DFT results

| Compound | Space group | System | Method | Remark | Result | measured |
|---|---|---|---|---|---|---|
| HfVTiO6 | P3m1 | pressure: 10 GPa | r²SCAN | - | density of states within about 0.2 eV of the Fermi level 0.257 states/eV per atom; spin polarisation near the Fermi level 100 %; largest spin moment on one atom 1.071 μB | - |
| NbZr2TiO8 | P-4m2 | - | PW91 | - | largest spin moment on one atom 0.349 μB | - |
| silica (SiO2) | I41/amd | - | PBE+D3(BJ) | - | volume 9 Å³/atom | SiO2 (P3221): volume 12.54 Å³/atom (diffraction) |
| TiSn3S8 | R-3m | - | r²SCAN | - | energy of formation -0.7 eV/atom | - |
| tungsten disulfide (WS2) | P63/mmc | - | GW (G0W0 from PBE) | - | theoretical band gap 1.4 eV | band gap 1.35 eV (indirect) |
| HfTiO4 | Pmn21 | - | GGA-PBE | - | hole mass (harmonic mean over directions) 2.123 m_e | - |
| cubic perovskite cesium tin bromide | - | +2.4% equibiaxial strain in (001), other strain components zero | HSE | - | theoretical band gap 1.3 eV | - |
| Hg2PBr | R3m | - | PET-MAD-S 1.6 (machine-learned potential) | without LO-TO splitting | top optical phonon 301 cm-1 | - |
| La3NbO7 | Cmcm | -1.5% uniaxial strain along [100] | GGA-PBE | - | hole mass (harmonic mean over directions) 2.372 m_e; energy relative to the unstrained cell 1.827 meV/atom; uniaxial stress, positive in tension -2.449 GPa | - |
| WMo2 | C2/m | - | r²SCAN | - | lattice constant a 9.475 Å; lattice constant b 4.461 Å; lattice constant c 5.469 Å; density 13.22 g/cm³; mean distance to the nearest neighbour 2.731 Å; β of the conventional cell 125.2 ° | - |
| V3W4N7 | P3m1 | +1.6% [0001] uniaxial strain, lateral dimensions fixed | GGA-PBEsol | - | density of states within about 0.4 eV of the Fermi level 0.429 states/eV per atom; energy relative to the unstrained cell 6.089 meV/atom; uniaxial stress, positive in tension 12.90 GPa | - |
| In2GeSiO7 | Cm | -1.5% isotropic strain within the (100) plane | MACE-MPA-0 (machine-learned potential) | - | volume 13 Å³/atom | - |
| CoB | Pnma | - | PET-OMAD-S (machine-learned potential) | - | volume 8 Å³/atom | volume 7.86 Å³/atom (diffraction) |
| PtCu6 | R-3m | - | EAM (force field) | - | shear modulus (Hill average) 41.89 GPa; Young's modulus (Hill average) 114.1 GPa; elastic constant C11 210.4 GPa; elastic constant C12 110.6 GPa; elastic constant C13 90.05 GPa; elastic constant C33 238.9 GPa | - |
| CrTi2TaC4 | Cmmm | [001] axis strained uniaxially by +1% | GGA-PBE | - | net moment 0.0 μB/atom | - |
| ordered Li3OCl0.5Br0.5 | P4/mmm | +2% isotropic strain within the (001) plane | GGA-PBEsol | doubtful | hole mass (harmonic mean over directions) 1.124 m_e | - |